| Compound | Symmetry | System | Method | Remark | Result | measured |
|---|---|---|---|---|---|---|
| tetragonal perovskite barium titanate | - | - | GGA-PBEsol | - | ρ 6.045 g/cm^3; mean nearest-neighbor separation 2.089 Å; lattice parameter a 3.968 Å; average of the 8 shortest interatomic distances from the Ba site 2.798 Å | density 6.08 g/cm³, a = 3.99, c = 4.04 Å (tetragonal perovskite) |
| PbZnGeS4 | R3m, no. 160 | - | LDA | - | density of states N(E) averaged over approximately E_F ± 0.2 eV 0.357 states/eV per atom | - |
| TiN (titanium nitride) | - | - | AM05 | - | second-order elastic constant C44 170.3 GPa; Poisson's ratio (Hill) 0.226; polycrystalline P-wave velocity 10.13 km s⁻¹; v_t (polycrystal) 6.025 km s⁻¹; θ_D from elastic constants 945.3 K | C44 163 GPa (cubic), Poisson's ratio 0.19 (polycrystal, 298 K), longitudinal speed of sound 9.4 km/s (Brillouin scattering), transverse speed of sound 5.72 km/s (Brillouin scattering), Debye temperature 636 K (rock-salt (B1)) |
| Ga2AlAs2Sb | Cm, no. 8 | ε_[001] = -0.75%, uniaxial | GGA-PBE | - | computed E_g 0.37 eV | - |
| In5Sb4Bi | R3m, no. 160 | biaxial ε_∥ = +0.8%, (0001) plane | GGA-PBEsol | - | lattice parameter a 4.681 Å; unit cell dimension c 56.44 Å; ρ 5.908 g/cm^3; mean nearest-neighbor separation 2.836 Å; d_min(In–first shell) 2.827 Å; maximum first-shell bond length around indium 2.901 Å | - |
| TlAlPAs | P3m1, no. 156 | - | GGA-PBEsol | - | bulk modulus K 63 GPa | - |
| CuGaS2 (copper gallium sulfide) | R-3m, no. 166 | - | LDA | - | bulk modulus K 108 GPa | CuGaS2 (chalcopyrite, I-42d): bulk modulus 97 GPa |
| GeC (germanium carbide) | P-6m2, no. 187 | - | GGA-PBE | - | formation energy 1.56 eV atom⁻¹ | - |
| Fe3SnGe | R3m, no. 160 | - | MACE-MPA-0 (machine-learned potential) | - | frequency of the lowest Γ-point optical mode (negative values denote imaginary frequencies) 78.02 cm-1 | - |
| Ca3SSe2 | P-6m2, no. 187 | - | PET-OMat-S+D3(BJ) (machine-learned potential) | - | bulk modulus K 55 GPa | - |
| CoNi4Si10 | R-3m, no. 166 | - | MACE-MPA-0 (machine-learned potential) | without LO-TO splitting | highest phonon wavenumber at q = 0 (without LO–TO splitting) 345 cm-1 | - |
| delafossite copper tantalum nitride | R-3m, no. 166 | biaxial ε_∥ = +2.4%, (0001) plane | r²SCAN | - | computed min. direct gap 1.133 eV | - |
| InBr (indium(I) bromide) | - | free-standing 2D crystal | PW91 | - | E_vac − E_VBM 4.93 eV | - |
| LaAs3O8 | Cm, no. 8 | - | GGA-PBEsol | - | ρ 5.411 g/cm^3; mean nearest-neighbor separation 1.837 Å; lattice parameter a 13.50 Å; b lattice parameter 3.833 Å; unit cell dimension c 5.835 Å; β (conventional cell) 91.81 ° | - |
| K2SeBr6 (potassium hexabromoselenate) | Fm-3m, no. 225 | - | WC | - | computed min. direct gap 1.899 eV | - |
| AgIn2 | I4/mmm | started as I4/mmm | GGA-PBEsol | doubtful: it includes the strain energy of another functional's geometry | formation energy 0.03 eV atom⁻¹ | - |
| Si2GeSn | Pmm2, no. 25 | - | GGA-PBEsol | - | volume per atom 24.3 Å^3/atom | - |
| SnSiO4 | Cmmm, no. 65 | biaxial ε_∥ = +0.5%, (010) plane | GW (G0W0@PBE) | - | computed E_g 3.96 eV | - |
| FeGa2Te4 | P-42m | +3% biaxial strain in the (001) plane | HSEsol | not the ground state | magnetic moment per atom 0.57 μ_B/atom | - |
| In2Te5 (diindium pentatelluride) | I4/m, no. 87 | - | GGA-PBE | - | volume per atom 36.7 Å^3/atom | In2Te5 (C2/c): volume 35.19 Å³/atom (diffraction) |
| Ba2PCl | R-3m, no. 166 | +3% (10-10) biaxial strain, out-of-plane dimension fixed | AM05 | - | computed E_g 1.62 eV | - |
| antifluorite sodium oxide | - | - | PET-OMAD-S (machine-learned potential) | - | polycrystalline P-wave velocity 6.052 km s⁻¹; v_t (polycrystal) 3.512 km s⁻¹; θ_D from elastic constants 479.5 K | - |
| IrNi7Si8 | Cm, no. 8 | external pressure of 4 GPa | GGA-PBEsol | - | lattice parameter a 10.31 Å; b lattice parameter 6.622 Å; unit cell dimension c 5.610 Å; ρ 7.179 g/cm^3; mean nearest-neighbor separation 2.274 Å; d_min(Si–first shell) 2.234 Å | - |
| ZrTiNiSi3 | Amm2, no. 38 | - | GGA-PBE | - | density of states N(E) averaged over approximately E_F ± 0.2 eV 0.738 states/eV per atom | - |
| Ta2PdS6 | - | free-standing 2D crystal, biaxially strained in plane by +1.6% | LDA | - | E_vac − E_F 5.75 eV | - |
| FeTe (iron telluride) | P63/mmc, no. 194 | - | r²SCAN | - | magnetic moment per atom 1.39 μ_B/atom | - |
| Ba2Ag2PSb | P-6m2 | - | optB88-vdW | doubtful: it includes the strain energy of another functional's geometry | formation energy -0.79 eV atom⁻¹ | - |
| ErNiSb | F-43m, no. 216 | - | GGA-PBE | - | volume per atom 21.5 Å^3/atom | volume 20.55 Å³/atom (diffraction) |
| Na2MgSe2 | Ibam | - | LDA | - | volume per atom 24.1 Å^3/atom | - |
| Ti2V2Si3Pd | Pmmm, no. 47 | cell parameters taken from Ti2V2Si3Ge | GGA-PBEsol | - | density of states N(E) averaged over approximately E_F ± 0.2 eV 0.652 states/eV per atom | - |
| BaSrPb2O6 | Fm-3m, no. 225 | cell parameters taken from BaSrTi2O6 | GGA-PBEsol | - | bulk modulus K 332 GPa | - |
| Sc4GaN5 | R3m, no. 160 | - | PET-MAD-S 1.6 (machine-learned potential) | - | formation energy -1.60 eV atom⁻¹ | - |